Cd3SiO5 [P4/nmm, tetragonal], (101)-oriented surface | HSE06, as a correction to r²SCAN+rVV10 | ionisation potential at the HSE06 level: 6.93 eV | hybrid-functional (HSE06) electron affinity at the most stable facet: 4.38 eV
Rb2HgSnTe4 [I-42m], (110) surface | HSE06, as a correction to r²SCAN+rVV10 (remark: about 2.0 eV more on a face of like energy) | ionisation potential at the HSE06 level: 3.57 eV | hybrid-functional (HSE06) electron affinity at the most stable facet: 2.37 eV
Ba2SiTe4 [P2_1/m, monoclinic], (10-1)-oriented surface | HSE06, as a correction to r²SCAN+rVV10 | ionisation potential at the HSE06 level: 4.36 eV | hybrid-functional (HSE06) electron affinity at the most stable facet: 2.59 eV
TlDyTe4 [P4/nbm, tetragonal], (001)-oriented surface | HSE06, as a correction to r²SCAN+rVV10 (remark: 4f levels left out) | ionisation potential at the HSE06 level: 3.52 eV | hybrid-functional (HSE06) electron affinity at the most stable facet: 3.02 eV
Mn2SiO4 [Pnma, orthorhombic], (100)-oriented surface | HSE06, as a correction to r²SCAN+U+rVV10 | ionisation potential at the HSE06 level: 5.32 eV | hybrid-functional (HSE06) electron affinity at the most stable facet: 1.52 eV
ThHOCl [P-3m1], (0001) surface | HSE06, as a correction to r²SCAN+rVV10 | ionisation potential at the HSE06 level: 7.76 eV | hybrid-functional (HSE06) electron affinity at the most stable facet: 3.44 eV
alpha-SnSe [Pnma], (100) surface, against: water | HSE06, as a correction to r²SCAN+rVV10 | ionisation potential at the HSE06 level: 4.69 eV | HSE06 electron affinity: 3.65 eV [experiment: ionisation energy = 4.92 eV (orthorhombic (GeS-type, Pnma), (100) face, XPS secondary cut-off), electron affinity = 4.03 eV (orthorhombic (GeS-type, Pnma), (100) face, photoemission plus optical absorption)]
ZnMnO3 [R-3, rhombohedral], (0001)-oriented surface | HSE06, as a correction to r²SCAN+rVV10 | ionisation potential at the HSE06 level: 7.18 eV | hybrid-functional (HSE06) electron affinity at the most stable facet: 3.80 eV
MgGeI2Br2 [R-3m], (0001) surface | HSE06, as a correction to r²SCAN+rVV10 | ionisation potential at the HSE06 level: 6.84 eV | hybrid-functional (HSE06) electron affinity at the most stable facet: 4.01 eV
layered α-LiAlO2, (10-14)-oriented surface | HSE06, as a correction to r²SCAN+rVV10 | ionisation potential at the HSE06 level: 7.03 eV | hybrid-functional (HSE06) electron affinity at the most stable facet: -1.47 eV
zinc-blende MgTe, (110)-oriented surface | HSE06, as a correction to r²SCAN+rVV10 | ionisation potential at the HSE06 level: 6.37 eV | HSE06 electron affinity: 3.03 eV
SrV2O5 [Pmmn], (021) surface | HSE06, as a correction to r²SCAN+rVV10 (remark: about 1.3 eV less on a face of like energy) | ionisation potential at the HSE06 level: 6.58 eV | HSE06 electron affinity: 3.36 eV